Calculated properties

When Au substituting for Pt (next to 8 Nb and 4 Pt) in Nb2Pt3 (space group C2/m) (1 in 21) is calculated with N12, the electronic density of states near the Fermi level (within about 0.4 eV) is 0.668 states/eV per atom.

When SnLi2S3 (space group Cc) is calculated with HSE, the average volume per atom is 22.1 Å3/atom. When SnLi2S3 (C2/c) is measured, the volume is 18.06 Å³/atom (296 K, diffraction).

We ran GGA-PBEsol on PbIn2CaBr6 (space group R3) and found that its m_h* (harmonic average over directions) is 2.642 m0, its Hill-averaged shear modulus G_H is 4.84 GPa, its VRH Young's modulus is 13.46 GPa, its C11 is 30.90 GPa, its C12 is 22.88 GPa and its C13 is 17.41 GPa.

We ran r²SCAN on the (010) surface of CrRh2 (space group Cmcm) (13.7 Å film) and found that its mean distance to the closest neighbouring atom is 2.593 angstrom, its slab thickness between the outermost nuclei is 12.25 angstrom and its minimum interatomic distance is 2.562 angstrom.

When the (001) surface of Ta3GeSi5 (space group C2) (19.8 Å thick) is calculated with r²SCAN, the theoretical E_g is 0.00 eV.

When Ti3W3Al2C4 (space group P3m1) is calculated with r²SCAN, the electronic density of states near the Fermi level (within about 0.4 eV) is 0.441 states/eV per atom.

We ran MGGAC on ScBaSi (space group P4/nmm) and found that its electronic density of states near the Fermi level (within about 0.2 eV) is 0.975 states/eV per atom.

When the (111) surface of MnRb2I6 (space group Fm-3m) (12.8 Å thick) is calculated with r²SCAN+rVV10, the work function is 5.64 eV.

We ran HSE on the (11-20) surface of Ni2ScLaSi2 (space group P-3m1) (4.1 Å thick) and found that its electronic density of states near the Fermi level (within about 0.2 eV) is 0.463 states/eV per atom.

When Ge substituting for O (next to 3 Al and 1 Ti) in beta-Al2TiO5 (space group Cmcm) (1 in 30) is calculated with HSE, the mean dopant-site bond length (CN = 4) is 2.416 angstrom and the ΔV_atom/V_atom is 8.184 %.

When the (100) surface of InAgGeO4 (space group I-4) (10.8 Å thick) is calculated with SOGGA, the ionization potential is 7.01 eV.

We ran OFR2 on the (010) surface of zinc metatitanate (space group Cmc2_1) (13.7 Å thick) and found that its electron affinity χ is 3.47 eV.